DFT results

B2 TiCu [Pm-3m], started as P4/mmm by GGA-PBEsol (remark: doubtful: it includes the strain energy of another functional's geometry) -> enthalpy of formation -0.03 eV/atom [expt.: TiCu (P4/nmm): formation enthalpy = -22.2 kJ/mol (powder, calorimetry)]
Ga3 In1 P4 [Cm, #8], +1.2% equibiaxial strain in (100) by GGA-PBE (remark: doubtful: the cell isn't fully relaxed) -> volume per atom 22.8 Å3/atom
O8 Sn7 Zn1 [Cm, #8], uniaxially strained by -1% along [100] by DFT-LDA -> me* 0.45 m₀
Al1 H2 Sc1 Te2 [Pmm2, #25] by vdW-DF-cx -> D(E) averaged from about 0.2 eV below to about 0.2 eV above EF 0.204 states/eV per atom
Mn1 O4 Sr1 Tl1 [P212121, #19] by PBE+U -> magnetic moment per atom 0.29 μB per atom
Cd3 Hg1 S3 Se1 [P3m1, #156], shear strain of +3.6% between the [1-100] and [11-20] directions by GGA-PBE -> energy difference ΔE with respect to the unstrained lattice 1.692 meV per atom, shear stress τ 0.554 GPa
Hf1 N5 Nb2 Zr2 [I4mm, #107], in the HfTa2Nb2N5 lattice by GGA-PBEsol -> D(E) averaged from about 0.2 eV below to about 0.2 eV above EF 0.316 states/eV per atom
rutile titanium(IV) oxide, uniaxial [001] strain of +3%, laterally clamped by MACE-MPA-0 (machine-learned potential) -> energy difference ΔE with respect to the unstrained lattice 12.63 meV per atom, uniaxial stress σ (positive in tension) 12.37 GPa